Computed values

## CaHfN₂ (I4₁/amd)
AM05 results
calculated band gap: 0.00 eV

## Mg2In2S3Te2 (P-3m1)
DD-r2SCANH results
calculated band gap: 2.29 eV

## GaB4As4Sb (Imm2)
LDA results
remark: doubtful: the gap is so narrow that the bands may be crossed or inverted
calculated band gap: 0.12 eV

## Ge₃N₈PbSi₂ (R3̄m)
HSE06 results
calculated band gap: 1.88 eV

## ordered In₀.₇₅Ga₀.₂₅P₀.₇₅Sb₀.₂₅ (Cm)
PBEsol results
calculated band gap: 0.00 eV

## As₆In₇N (R3)
r2SCAN results
calculated band gap: 0.00 eV

## LaO₄Y (P1), under biaxial strain of +3% in the (010) plane
r2SCAN results
calculated band gap: 2.87 eV

## CSZr₂ MAX phase (P6₃/mmc)
HSE06 results
calculated band gap: 0.00 eV
measured: band gap = 0 eV (211 MAX phase, hexagonal, metallic, no gap)

## HfZr2TiO8 (Cmm2)
evGW0@r2SCAN results
calculated band gap: 4.77 eV

## CaNO₂Sb (Ima2)
PBEsol results
calculated band gap: 0.73 eV

## ordered LaAl₁.₅Ga₀.₅ (Pmm2), with the lattice vectors of La₂Al₃Si
HISS results
calculated band gap: 0.00 eV

## BFe (Cmcm)
PBEsol+SOC results
calculated band gap: 0.00 eV
measured: BFe (Pnma): band gap = 0 eV (a metal, no gap)

## cubic perovskite CaO₃Zr
HSE06 results
calculated band gap: 4.91 eV

## Co₂CrMnTa₂ (C2/m)
PBEsol+DMFT results
calculated band gap: 0.00 eV

## CsAcSeTe (R3m)
optB88-vdW results
calculated band gap: 1.90 eV

## ordered Hg₀.₅Zn₀.₅Se₀.₅S₀.₅ (Cc)
HSE06 results
calculated band gap: 1.22 eV

## In₂Ir₂La (I4/mmm)
PBEsol results
calculated band gap: 0.00 eV

## S (C222₁), under biaxial strain of -1.5% in the (001) plane
HSE06+D3 results
calculated band gap: 2.85 eV
measured: unstrained S (Fddd): band gap = 2.5 eV

## Na2AgTlBr3Cl3 (P1)
r2SCAN+SOC results
calculated band gap: 0.89 eV

## Zn3TaVO8 (Cmc21)
DD-RSH-CAM+SOC results
calculated band gap: 6.55 eV

## Ag₂Al₃Cu (P3m1)
HSE06 results
calculated band gap: 0.00 eV

## S₂Se₄V₃ (P3̄m1)
PBEsol+SOC results
calculated band gap: 0.00 eV

## AgGa₃Sc₂ (Pmm2), at p = 16 GPa
LDA results
calculated band gap: 0.00 eV

## AlCl₃ (R3̄), at p = 3 GPa
LDA results
calculated band gap: 5.12 eV